First-principles data

We ran HSE06@PBE on Al5PAs2Sb2 (Cm) (uniaxial strain ε = +2.4% along [001]) and found that its calculated smallest direct gap is 1.647 eV. When TaMo2ReS8 (Pmm2) ((010) biaxial strain, ε = +1%) is calculated with PBE+D3(BJ), the calculated smallest direct gap is 1.354 eV. When WZ AlAs ((10-10) biaxial strain, ε = -1%) is calculated with PBE, the calculated smallest direct gap is 1.587 eV. Experimentally, unstrained AlAs (zincblende, F-43m) has a smallest direct gap of 3.02 eV (300 K, earlier measurement quoted from literature). When KLaTi2O6 (P4/mmm) (-1.2% biaxial strain in the (001) plane) is calculated with PBEsol, the calculated smallest direct gap is 2.052 eV. We ran GW (G₀W₀@PBE) on LaScAl2O6 (P4/mmm) (at 15 gigapascals) and found that its calculated smallest direct gap is 4.480 eV. When Pb2TiSnO6 (P4mm) is calculated with LDA, the calculated smallest direct gap is 2.233 eV. When ferroselite (FeSe2) is calculated with HSE06 (remark: doubtful), the calculated smallest direct gap is 2.094 eV. When an atomically thin sheet of GeBiSbSe4 is calculated with r²SCAN, the calculated smallest direct gap is 0.567 eV.